When SnC2N2S2 [P-1] is calculated with r2SCAN+rVV10 (remark: without LO-TO splitting), the maximum zone-center phonon frequency (no LO-TO splitting) is 2146 1/cm.
When Al6Si5 [R-3c, rhombohedral] is calculated with r2SCAN meta-GGA (remark: without LO-TO splitting), the maximum zone-center phonon frequency (no LO-TO splitting) is 427 1/cm.
We ran r2SCAN meta-GGA on VRhSn [F-43m, cubic] (remark: without LO-TO splitting) and found that its maximum zone-center phonon frequency (no LO-TO splitting) is 228 1/cm.
When Mn2FeZn [P4/mmm, tetragonal] is calculated with DFT (PBEsol) (remark: without LO-TO splitting), the maximum zone-center phonon frequency (no LO-TO splitting) is 329 1/cm.
When MgNi2Al [P4/mmm] (+2.25% uniaxial strain along [110], other dimensions held) is calculated with HSE12s (remark: without LO-TO splitting), the maximum zone-center phonon frequency (no LO-TO splitting) is 314 1/cm.
We ran r2SCAN meta-GGA on La4NAsSb2 [P2/m, monoclinic] (remark: without LO-TO splitting) and found that its maximum zone-center phonon frequency (no LO-TO splitting) is 232 1/cm.
When AgAsO3 [R-3, rhombohedral] is calculated with r2SCAN meta-GGA (remark: without LO-TO splitting), the maximum zone-center phonon frequency (no LO-TO splitting) is 726 1/cm.
When Ti4GaSn [P-6m2, hexagonal] is calculated with r2SCAN meta-GGA (remark: without LO-TO splitting), the maximum zone-center phonon frequency (no LO-TO splitting) is 311 1/cm.
When BaSiF6 [Fm-3m, cubic] (+1.5% equibiaxial strain in (001)) is calculated with DFT (PBEsol) (remark: without LO-TO splitting), the maximum zone-center phonon frequency (no LO-TO splitting) is 687 1/cm.
When FeRhCoSi [F-43m] (+2% uniaxial strain along [001], other dimensions held) is calculated with MACE-MPA-0 (machine-learned potential) (remark: without LO-TO splitting), the maximum zone-center phonon frequency (no LO-TO splitting) is 265 1/cm.
When CoAlO3 [R-3, rhombohedral] is calculated with r2SCAN meta-GGA (remark: without LO-TO splitting), the maximum zone-center phonon frequency (no LO-TO splitting) is 745 1/cm.
We ran Tersoff (force field) on Ge3Si7 [Imm2, orthorhombic] (remark: without LO-TO splitting) and found that its maximum zone-center phonon frequency (no LO-TO splitting) is 523 1/cm. In experiments on Ge3Si7 (alloy, Fd-3m), the highest zone-centre phonon is 499 cm⁻¹ (film, Raman).
We ran r2SCAN meta-GGA on Ga2PAs [Pmc21, orthorhombic] (remark: without LO-TO splitting) and found that its maximum zone-center phonon frequency (no LO-TO splitting) is 366 1/cm.
We ran HSEsol on Y2Ni2Cu [Immm, orthorhombic] (remark: without LO-TO splitting) and found that its maximum zone-center phonon frequency (no LO-TO splitting) is 209 1/cm.
When Ca4AsP11 [P1, triclinic] is calculated with r2SCAN meta-GGA (remark: without LO-TO splitting), the maximum zone-center phonon frequency (no LO-TO splitting) is 472 1/cm.
When CaLuLiS3 [C2/m, monoclinic] is calculated with PET-MAD-S 1.6 (machine-learned potential) (remark: without LO-TO splitting), the maximum zone-center phonon frequency (no LO-TO splitting) is 410 1/cm.